{"compound": "rutile-type iridium(IV) oxide", "system": "-3% uniaxial strain along [001]", "method": "PBEsol", "resistivity at 300 K [μΩ cm]": 8.4, "expt.": "unstrained IrO2 (P42/mnm): resistivity 30 μΩ cm (295 K)"}